Calculated properties

At the r2SCAN level, hexagonal AgAl (P63/m, #176) shows a V/N of 17.9 Å³ per atom. As measured, AgAl (R-3m) has a volume of 17.18 Å³/atom (diffraction).